Simulation summary

PET-OMat-S (machine-learned potential) run on AuHf2 in I4/mmm, No. 139 finished: lowest optical phonon at the zone centre (negative if imaginary) = 71.02 cm⁻¹
PET-OMat-S (machine-learned potential) run on Mo2ZrHfSi2 in Pmc2_1, No. 26 finished: lowest optical phonon at the zone centre (negative if imaginary) = 107.0 cm⁻¹
PET-OMat-S+D3(BJ) (machine-learned potential) run on TiHf2S3Se3, nanosheet, in-plane εxx = εyy = +1% finished: lowest optical phonon at the zone centre (negative if imaginary) = 52.86 cm⁻¹
CHGNet 0.3.0 (machine-learned potential) run on NbWO5 in Amm2 finished: lowest optical phonon at the zone centre (negative if imaginary) = -88.63 cm⁻¹
PET-OMat-S (machine-learned potential) run on Pt3IrGe2Si2 in Pm finished: lowest optical phonon at the zone centre (negative if imaginary) = 38.54 cm⁻¹
PBEsol+D3(BJ) run on Zn5S3Te2 in I-4m2, No. 119 finished: lowest optical phonon at the zone centre (negative if imaginary) = 29.68 cm⁻¹
PBE run on MoW in Cmmm, No. 65 finished: lowest optical phonon at the zone centre (negative if imaginary) = 137.2 cm⁻¹
MACE-MPA-0 (machine-learned potential) run on Mn6Fe3GeSi2 in P-3m1, No. 164 finished: lowest optical phonon at the zone centre (negative if imaginary) = 85.67 cm⁻¹
PBEsol run on tetragonal BaTiO3 in P4mm, +2.4% uniaxial strain along [110], other dimensions held finished: lowest optical phonon at the zone centre (negative if imaginary) = -198.5 cm⁻¹, mean electronic relative permittivity = 6.203, long-wavelength refractive index (mean over directions) = 2.490 [lab value: unstrained BaTiO3 (P4mm): electronic permittivity = 5.76 (square of refractive index), refractive index = 2.4 (average index)]
MACE-MPA-0 (machine-learned potential) run on ZnO, nanosheet finished: lowest optical phonon at the zone centre (negative if imaginary) = 99.01 cm⁻¹
CHGNet 0.3.0+D3(BJ) (machine-learned potential) run on CrF2 in P2_1/c, No. 14, +2.4% equibiaxial strain in (100), other strain components zero finished: lowest optical phonon at the zone centre (negative if imaginary) = 41.74 cm⁻¹
r²SCAN run on Ge3N4 in P31c, -2.4% biaxial strain in the (0001) plane, other dimensions held finished: lowest optical phonon at the zone centre (negative if imaginary) = 112.8 cm⁻¹, mean electronic relative permittivity = 4.656, long-wavelength refractive index (mean over directions) = 2.158, birefringence (extraordinary less ordinary index) = 0.022 [lab value: unstrained Ge3N4 (Fd-3m): refractive index = 2.4 (Brillouin scattering combined with laser ultrasonics)]
PBEsol run on NiSrOTe in Cmcm, No. 63 finished: lowest optical phonon at the zone centre (negative if imaginary) = 21.87 cm⁻¹
MACE-MPA-0 (machine-learned potential) run on NiZr2 in I4/mcm, No. 140 finished: lowest optical phonon at the zone centre (negative if imaginary) = 81.02 cm⁻¹
MACE-MPA-0 (machine-learned potential) run on VBiBa2O6 in Pm, No. 6 finished: lowest optical phonon at the zone centre (negative if imaginary) = 55.92 cm⁻¹
PET-OMat-S (machine-learned potential) run on Al7Cu3Co2Ru2 in P4mm, No. 99 finished: lowest optical phonon at the zone centre (negative if imaginary) = 60.42 cm⁻¹